Computed values

When ZrO2 (amorphous) is measured, the mean surface energy is 0.5 J/m² (surface in air, drop solution calorimetry). PBEsol gives a (100)-oriented surface of polar orthorhombic zirconium(IV) oxide (film thickness 7.9 Å) (remark: doubtful: the cells may differ in a second way, such as a distortion that only some of them made, so their differences needn't come from the stated change) a surface energy of 1.37 J/m². PET-MAD-S 1.6 (machine-learned potential) gives a (111)-oriented surface of dicesium tin hexaiodide in Fm-3m (film thickness 13.9 Å) a surface energy of 0.07 J/m². PBEsol gives the (11-20) surface of PtNiCuAl2 in P3m1 (6.1 Å film) a surface energy of 1.69 J/m². MACE-MPA-0 (machine-learned potential) gives a (100)-oriented surface of Mo3B2 in P4/mbm (film thickness 6.0 Å) a surface energy of 3.01 J/m². r2SCAN+D3(BJ) predicts that the (010) surface of Sn2Si3CGe4 in Cm (7.8 Å film) (remark: doubtful: it includes the strain energy of another functional's geometry) has a surface energy of 0.92 J/m². PBE+D3(BJ) predicts that a (100)-oriented surface of AlGa2N3 in Imm2 (film thickness 6.3 Å) (remark: doubtful: it includes the strain energy of another functional's geometry) has a surface energy of 2.33 J/m². PBE+U gives a (110)-oriented surface of CuBS2 in I-42d (film thickness 5.3 Å) (remark: doubtful: it includes the strain energy of another functional's geometry) a surface energy of 0.26 J/m². SevenNet-0 (machine-learned potential) gives the (110) surface of B2 MgSc in Pm-3m (10.1 Å film) a surface energy of 0.83 J/m². PBE gives a (010)-oriented surface of MgCdZnO3 in Cm (film thickness 6.6 Å) (remark: doubtful: it includes the strain energy of another functional's geometry) a surface energy of 0.99 J/m². PET-OMat-S (machine-learned potential) predicts that a (10-10)-oriented surface of YSc2N3 in P-3m1 (film thickness 8.5 Å) has a surface energy of 2.67 J/m². Experimentally, Pt (Fm-3m) has a mean surface energy of 2.49 J/m² (by extrapolating the liquid's surface tension to 0 K). RPBE+SOC predicts that a (110)-oriented surface of platinum in Fm-3m (film thickness 12.5 Å) (remark: doubtful: it includes the strain energy of another functional's geometry) has a surface energy of 1.63 J/m². Experiment gives Ga (Cmce) a mean surface energy of 0.767 J/m² (283 to 293 K). PBE gives a (010)-oriented surface of alpha-elemental gallium (film thickness 11.5 Å) (remark: doubtful: it includes the strain energy of another functional's geometry) a surface energy of 0.80 J/m². PBE gives a (010)-oriented surface of NiVTe4 in P21/m (film thickness 7.2 Å) (remark: doubtful: it includes the strain energy of another functional's geometry) a surface energy of 0.45 J/m². PBEsol predicts that a (100)-oriented surface of BaCdAsF in P4/nmm (film thickness 4.4 Å) has a surface energy of 0.63 J/m². PBEsol gives a (100)-oriented surface of FeB-type titanium monosilicide in Pnma (film thickness 9.7 Å) a surface energy of 2.60 J/m². PBEsol predicts that a (010)-oriented surface of lautite (CuAsS) (film thickness 3.8 Å) has a surface energy of 0.44 J/m². PBE predicts that a (100)-oriented surface of TaWSi4 in Cmmm (film thickness 9.1 Å) (remark: doubtful: it includes the strain energy of another functional's geometry) has a surface energy of 2.21 J/m². MACE-MPA-0 (machine-learned potential) gives a (100)-oriented surface of ordered Zr0.5Ti0.5O2 in C2/m (film thickness 18.2 Å) a surface energy of 0.88 J/m². LDA predicts that a (010)-oriented surface of ordered Hf0.5Ti0.5Si in Pmc21 (film thickness 15.4 Å) (remark: doubtful: it includes the strain energy of another functional's geometry) has a surface energy of 2.90 J/m². LDA predicts that a (11-20)-oriented surface of delafossite PdCoO2 in R-3m (film thickness 7.0 Å) has a surface energy of 2.04 J/m². MACE-MPA-0 (machine-learned potential) predicts that a (110)-oriented surface of Mg2AuCd in Fm-3m (film thickness 4.7 Å) has a surface energy of 0.58 J/m². MACE-MPA-0 (machine-learned potential) predicts that the (100) surface of MgNi2P in Pnma (12.8 Å film) has a surface energy of 1.51 J/m². When Pd (fcc, Fm-3m) is measured, the mean surface energy is 2.1 J/m². PET-MAD-S 1.6 (machine-learned potential) predicts that a (001)-oriented surface of fcc palladium (film thickness 9.7 Å) has a surface energy of 1.74 J/m². r2SCAN predicts that the (100) surface of TaW in C2/m (6.4 Å film) (remark: doubtful: it includes the strain energy of another functional's geometry) has a surface energy of 3.74 J/m². PBE+D3 gives the (11-20) surface of CdHgSeTe in R3m (8.9 Å film) (remark: doubtful: it includes the strain energy of another functional's geometry) a surface energy of 0.29 J/m². PBEsol predicts that a (11-20)-oriented surface of ordered ScTa0.5Nb0.5N2 in P-6m2 (film thickness 4.6 Å) (remark: doubtful: it includes the strain energy of another functional's geometry) has a surface energy of 3.21 J/m². PBEsol predicts that a (10-10)-oriented surface of AuCuIn2 in P-3m1 (film thickness 10.9 Å) has a surface energy of 0.83 J/m². r2SCAN predicts that the (010) surface of HfVSi4 in Amm2 (7.1 Å film) has a surface energy of 1.73 J/m². LDA gives a (001)-oriented surface of Cs3HF2 in Immm (film thickness 12.8 Å) a surface energy of 0.43 J/m². PBEsol gives a (010)-oriented surface of Cd3SSeTe in Imm2 (film thickness 6.6 Å) (remark: doubtful: it includes the strain energy of another functional's geometry) a surface energy of 0.35 J/m². r2SCAN predicts that a (110)-oriented surface of B2 MnPd in Pm-3m (film thickness 8.7 Å) (remark: not the ground state; doubtful: it includes the strain energy of another functional's geometry) has a surface energy of 1.38 J/m². PET-OMAD-S (machine-learned potential) gives a (11-20)-oriented surface of cadmium tin diarsenide in R-3m (film thickness 6.0 Å) a surface energy of 0.63 J/m².